Simulation summary

## Ba$_2$Cu$_2$Cr$_2$TeS$_5$ [Pm, no. 6]
HSE results
largest local magnetic moment (spin contribution): 3.122 μ_B

## SrFeO$_6$I [P312, no. 149]
r²SCAN results
remark: not the ground state
largest local magnetic moment (spin contribution): 4.056 μ_B

## CrSeI [Pmmn, no. 59]
r2SCAN+rVV10+SOC results
largest local magnetic moment (spin contribution): 3.157 μ_B
maximum absolute local orbital moment: 0.021 μ_B

## sodium scandium chromium selenide (Na2ScCrSe4) [P2/m]
LDA+U results
largest local magnetic moment (spin contribution): 3.242 μ_B

## Te$_4$O$_9$ [R$\bar{3}$, no. 148], iridium at the tellurium position (Ir$_{Te}$) (6-fold site), substitution level 1/16
r2SCAN+rVV10 results
remark: doubtful
largest local magnetic moment (spin contribution): 1.214 μ_B

## Co$_5$CuAl$_6$ [Cmmm, no. 65], (010)-oriented surface, thickness t = 6.1 Å
GGA-PBEsol results
largest local magnetic moment (spin contribution): 0.000 μ_B

## Fe$_2$Zn$_2$OTe$_3$ [P222$_1$, no. 17]
HSE results
largest local magnetic moment (spin contribution): 3.276 μ_B

## iron(III) fluoride [I4$_1$/amd, no. 141]
r²SCAN results
largest local magnetic moment (spin contribution): 4.154 μ_B
lab value: FeF3 (Fd-3m): ordered moment = 3.32 μB (for Fe, by neutron scattering)

## RaCrS$_2$, slab cut parallel to the (001) plane, roughly 9 angstroms thick, using the ordered phase's crystallographic axes, outermost sulfur atoms replaced by oxygen
GGA-PBEsol results
remark: doubtful
largest local magnetic moment (spin contribution): 2.561 μ_B

## LiLa$_2$FeO$_6$ [R$\bar{3}$, no. 148]
TASK results
remark: not the ground state
largest local magnetic moment (spin contribution): 2.794 μ_B

## Mn$_2$NiO$_8$ [P$\bar{3}$, no. 147], ultrathin sheet, 1 ML
LDA+U+SOC results
largest local magnetic moment (spin contribution): 1.590 μ_B
maximum absolute local orbital moment: 0.216 μ_B

## LiRuBi$_2$O$_6$ [P2$_1$/c, no. 14]
r²SCAN results
remark: not the ground state
largest local magnetic moment (spin contribution): 1.692 μ_B

## PbFCl-type NdSeF
MVS results
largest local magnetic moment (spin contribution): 2.984 μ_B

## Ba$_3$FeSn$_2$O$_9$ [P$\bar{3}$m1, no. 164], neutral oxygen self-interstitial (O$_{i}$), 30-atom supercell
HSE03 results
remark: doubtful: the cells may differ in a second way, such as a distortion that only some of them made, so their differences needn't come from the stated change
largest local magnetic moment (spin contribution): 3.497 μ_B

## MnOF2 [P21/c], (010) surface, 4.9 Å film
r²SCAN results
largest local magnetic moment (spin contribution): 3.946 μ_B

## NaCrSe$_2$ [R3m, no. 160], (11$\bar{2}$0)-oriented surface, thickness t = 3.7 Å
r2SCAN+rVV10 results
largest local magnetic moment (spin contribution): 3.079 μ_B

## BaRuPtO6 [P312], (11-20) surface, 10.5 Å film
optB88-vdW results
largest local magnetic moment (spin contribution): 1.481 μ_B

## U$_2$N$_2$Te [I4/mmm, no. 139], (101)-oriented surface, thickness t = 7.3 Å
HSE results
largest local magnetic moment (spin contribution): 1.593 μ_B

## Ti$_2$VO$_5$ [C2/c, no. 15]
r2SCAN+D3(BJ) results
largest local magnetic moment (spin contribution): 1.990 μ_B

## TiAu$_2$Al [P4/mmm, no. 123], (110)-oriented surface, thickness t = 6.5 Å
GGA-PBEsol results
largest local magnetic moment (spin contribution): 0.251 μ_B

## CaMnFeSi$_2$ [I$\bar{4}$m2, no. 119], (100)-oriented surface, thickness t = 3.8 Å
HSE results
largest local magnetic moment (spin contribution): 3.966 μ_B

## bismuth oxyselenide [I4/mmm, no. 139], rhenium at the bismuth position (Re$_{Bi}$), substitution level 1/18
r²SCAN results
remark: doubtful: the result may have an error that comes from the set-up or the analysis
largest local magnetic moment (spin contribution): 1.037 μ_B

## FeTeO$_3$F [P2$_1$/c, no. 14], (001)-oriented surface, thickness t = 18.5 Å
r²SCAN results
remark: not the ground state
largest local magnetic moment (spin contribution): 4.047 μ_B

## CsNaC$_2$ [Pbcm, no. 57], neutral vacancy on the carbon sublattice (V$_{C}$) (5-fold site), 32-atom supercell
GGA-PBEsol results
remark: doubtful: differences from other cells or methods may come from unequal k-meshes, smearings or other settings
largest local magnetic moment (spin contribution): 1.405 μ_B